First-principles data

| compound | symmetry | expt. | method | ion-clamped dielectric constant from the HSE06 hybrid functional |
|---|---|---|---|---|
| rhombohedral ZnHfF6 | R-3 | - | HSE06, on the structure from r2SCAN | 2.11 |
| dolomite-type MgCd(CO3)2 | - | - | HSE06, on the structure from r2SCAN | 2.84 |
| CsHg2Cl5 | I4/mcm | - | HSE06, on the structure from r2SCAN+rVV10 | 2.90 |
| tetragonal BeC4O4 | I-4 | - | HSE06, on the structure from r2SCAN | 3.08 |
| orthorhombic Na3PO4 (sodium orthophosphate) | Pnma | - | HSE06, on the structure from r2SCAN | 2.19 |
| monoclinic Na2BrO(ClO2) | Pm | - | HSE06, on the structure from r2SCAN | 2.49 |
| rock-salt lithium fluoride | - | electronic permittivity 1.92 (rock salt) | HSE06, on the structure from r2SCAN | 1.97 |
| CsHf(OH)5 | Cm | - | HSE06, on the structure from r2SCAN | 2.78 |
| rhombohedral K2Pb(CO3)2 | R-3m | - | HSE06, on the structure from r2SCAN | 2.83 |
| tetragonal HgCd(SCN)4 (cadmium tetrathiocyanatomercurate(II)) | I-4 | - | HSE06, on the structure from r2SCAN | 3.31 |
| orthorhombic KPt3(CN)7 | C222_1 | - | HSE06, on the structure from r2SCAN | 3.22 |
| beta-tellurium(IV) oxide | - | TeO2 (alpha, tetragonal paratellurite, P41212): electronic permittivity 5.38 (single crystal, along c, 300 K, FT-IR reflectance) | HSE06, on the structure from r2SCAN | 4.31 |
| orthorhombic Rb2HfO3 | Cmcm | - | HSE06, on the structure from r2SCAN | 2.87 |
| tetragonal ordered Na0.5Li0.5F | P-4m2 | - | HSE06, on the structure from r2SCAN+rVV10 | 1.70 |
| trigonal Pb3Ti3O6(BO3)2 | P31m | - | HSE06, on the structure from r2SCAN | 4.66 |
| tetragonal ZrNBr (zirconium nitride bromide) | I-4m2 | - | HSE06, on the structure from r2SCAN+rVV10 | 4.93 |
| KCa4(BO3)3 | Ama2 | - | HSE06, on the structure from r2SCAN | 2.88 |
| cubic LiNbRhIn | F-43m | - | HSE06, on the structure from r2SCAN | 22.66 |
| vacancy-ordered double perovskite caesium hafnium chloride | - | - | HSE06, on the structure from r2SCAN+rVV10 | 2.83 |
| tetragonal CaHg2F4 | I4/mmm | - | HSE06, on the structure from r2SCAN | 3.16 |
| orthorhombic Na2CdO2 | Pbcn | - | HSE06, on the structure from r2SCAN | 3.39 |
| trigonal ZnGeP2O7 | P3 | - | HSE06, on the structure from r2SCAN | 2.48 |
| LiInSe2 | R-3m | - | HSE06, on the structure from r2SCAN+rVV10 | 7.27 |
| monoclinic NaLi(NO3)2 | Pc | - | HSE06, on the structure from r2SCAN | 2.31 |